DFT results

Be3ZnO4 (Amm2, no. 38), strained +2.4% in shear between [001] and [010]
functional: RPBE
theoretical minimum direct band gap: 3.727 eV

PdIr (R-3m, no. 166), (0001) in-plane biaxial strain of -1.2%
functional: PET-OMat-S (machine-learned potential)
strain energy per atom: 6.514 meV/atom
mean in-plane stress (negative in compression): -6.013 GPa

CsPbI3 (Pm-3m, no. 221), fixed CsPbBr3 cell
functional: HSE06+D3(BJ)
theoretical minimum direct band gap: 1.217 eV

ordered GaSe0.625S0.375 (P3m1, no. 156), (0001) in-plane biaxial strain of -3%
functional: MACE-MPA-0+D3(BJ) (machine-learned potential)
volume per atom: 23 A^3/atom

Cu2ZnSnSe4 (I-42m, no. 121), uniaxial strain ∥ [100]: +1.6%
functional: DFT-PBE
volume per atom: 24 A^3/atom
expt.: unstrained Cu2ZnSnSe4 (I-42m): volume 22.93 Å³/atom (diffraction)

TaZrV2Si4 (Pmm2, no. 25)
functional: DFT-PBEsol
ΔH_f: -0.4 eV atom⁻¹

Ge3SSe2 (Immm)
functional: PET-MAD-S 1.6 (machine-learned potential)
min. optical phonon freq. at Γ (imag. as negative): -141.8 cm⁻¹

ScNaZr2O6 (I-42m, no. 121)
functional: RPBE
theoretical minimum direct band gap: 3.295 eV

Sn4Ge4SeTe7 (Cm)
functional: PET-MAD-S 1.6 (machine-learned potential)
remark: without LO-TO splitting
maximum zone-center phonon frequency (no LO-TO splitting): 174 cm⁻¹

CoNi2Cu2 (R3m, no. 160), -1.5% biaxial (0001) strain at constant perpendicular cell length
functional: DFT-PBEsol
electronic DOS in a window of about ±0.2 eV centered on the Fermi energy: 0.923 states/eV per atom
degree of spin polarisation around E_F: -51.46 %
maximum atom-resolved spin moment: 1.541 Bohr magnetons
strain energy per atom: 7.981 meV/atom
mean in-plane stress (negative in compression): -8.203 GPa

ordered Cd0.5Zn0.5SnO3 (R3, no. 146), (0001) in-plane biaxial strain of -0.5%
functional: DFT-PBE
a: 5.451 angstrom
lattice parameter c: 14.77 angstrom
volumetric mass density: 6.700 g/cm^3
average nearest-neighbor distance ⟨d_NN⟩: 2.084 angstrom
shortest Cd–neighbor distance in the first coordination shell: 2.228 angstrom
largest Cd–ligand distance in the first coordination shell: 2.495 angstrom

Hf2Ta3C5 (R-3m, no. 166), uniaxial ε_[1-100] = +1%, ε_⊥ = 0
functional: PW91
electronic DOS in a window of about ±0.2 eV centered on the Fermi energy: 0.257 states/eV per atom

In (Fm-3m, no. 225)
functional: vdW-DF-cx
remark: doubtful
Fermi-surface average of v_F: 14.12 10⁵ m/s

Si2GeO6 (C222, no. 21), uniaxial strain ∥ [100]: +2%
functional: DFT-PBEsol
remark: doubtful
direction-averaged hole mass m_h (harmonic mean): 2.801 m0

β′-AgZn (Pm-3m), +2% biaxial strain in the (001) plane
functional: DFT (r2SCAN)
volume per atom: 16 A^3/atom
expt.: unstrained AgZn (Pm-3m): volume 15.72 Å³/atom (diffraction)

TaPtAl2 (I4/mmm, no. 139)
functional: PET-OMat-S (machine-learned potential)
min. optical phonon freq. at Γ (imag. as negative): 56.27 cm⁻¹